Computed values

According to DFT (r2SCAN), Ac2GaN2 (space group Cmcm, #63) has a ρ_calc of 8.96 g/cm3, a signed distance to the hull of all other phases (positive above) of 23 meV/atom, a crystal binding energy relative to isolated atoms of 5.02 eV atom⁻¹ and a DOS at the Fermi level of 0.14 per eV per atom.

At the DFT (r2SCAN) level, Sc7B2N5H2 (space group P3m1, #156) shows a net spin moment of 0.00 μB per atom.

At the r2SCAN+rVV10 level, CsSiF5 (space group C2) shows a mean atomic volume of 18.6 Å3/atom.

At the hybrid DFT (HSE06) level, Ca3AlV12O32 (space group P1, #1) (remark: the magnetic order is undecided) shows a net spin moment of 0.10 μB per atom.

At the r2SCAN+U level, FeSiO3 (space group C2/c) shows an elastic shear modulus of 40 GPa and an E of 103 GPa. Experimentally, FeSiO3 (ferrosilite (orthorhombic pyroxene), Pbca) has a shear modulus of 52 GPa (single crystal, 298 K, isotropic average).

At the DFT (r2SCAN) level, the (013) surface of Li8P2Se (space group Immm) shows a surface energy σ of 0.48 J m-2.

According to hybrid DFT (HSE06), Sr7BeTa32O88 (space group P3, #143) has a calculated VBM–CBM gap of 5.03 eV.

According to G0W0@r2SCAN (with r2SCAN's spin-orbit coupling added), GaOF (space group Pmmn, #59) has a calculated minimum direct band gap (G0W0+SOC) of 5.76 eV and a calculated Eg,dir − Eg (G0W0+SOC) of 0.00 eV.

At the r2SCAN+rVV10 level, HfSnO4 (space group P2/c, #13) shows a net spin moment of 0.00 μB per atom.

At the DFT (r2SCAN) level, Mg5Pd6Si (0 1 0) (space group Cmmm, #65) shows a surface energy σ of 1.11 J m-2.

According to hybrid DFT (HSE06), Rb2LiGe3As (space group P213, #198) has a ΔEf of -0.29 eV atom⁻¹.

At the r2SCAN+rVV10 level, the (210) surface of CsLiMoO4 (space group F-43m) shows a surface energy σ of 0.46 J m-2.

According to DFT (r2SCAN), defect chalcopyrite mercury thiogallate has a ΔEf of -0.68 eV atom⁻¹.

At the r2SCAN+rVV10 level, SrRuSi (space group P4/nmm) shows a ΔEf of -0.63 eV atom⁻¹.

According to DFT (r2SCAN), CoTcSi14N32 (space group P-1, #2) has an elastic shear modulus of 328 GPa and an E of 744 GPa.

At the DFT (r2SCAN) level, ordered Co3Ge0.5Si0.5 (space group R-3m, #166) shows a calculated VBM–CBM gap of 0.00 eV.

According to DFT (r2SCAN), Cu5Ge (space group C2/m, #12) has a ρ_calc of 8.94 g/cm3, a signed distance to the hull of all other phases (positive above) of 23 meV/atom, a crystal binding energy relative to isolated atoms of 3.87 eV atom⁻¹ and a DOS at the Fermi level of 0.26 per eV per atom.

According to DFT (r2SCAN), the (001) surface of CoNiSi2 (space group P21/m) (no spin) has a surface energy σ of 2.22 J m-2.

At the DFT (r2SCAN) level, Na3Ti3Mo4Si4N16 (space group P-3m1, #164) shows a ρ_calc of 4.88 g/cm3, a crystal binding energy relative to isolated atoms of 5.58 eV atom⁻¹ and a DOS at the Fermi level of 0.17 per eV per atom.

According to DFT (r2SCAN), tetragonal molybdenum monoboride has a ΔEf of -0.53 eV atom⁻¹. Measurements on it find a formation enthalpy of -103.9 kJ/mol (powder, 298 K).

At the DFT (r2SCAN) level, ordered Sc0.5Ga0.5N (space group Pna21, #33) shows a calculated VBM–CBM gap of 3.64 eV.

At the r2SCAN+rVV10 level, ordered InAs0.25P0.75 (0 1 0) (space group Amm2, #38) shows a surface energy σ of 0.80 J m-2.

According to the study of doping limits (r2SCAN, against HSE06's band edges), magnesium telluride (space group P42/mnm, #136) has a p-type dopability limit above the valence band edge of 0.31 eV and an n-type doping limit below the CBM of 0.00 eV.

According to G0W0@r2SCAN, ordered AlSb0.5As0.5 (space group I-42d, #122) (start: r²SCAN) has a lowest direct QP gap from one-shot GW starting from r2SCAN of 2.10 eV and a difference between the direct and fundamental band gaps (G0W0 from r2SCAN) of 0.00 eV.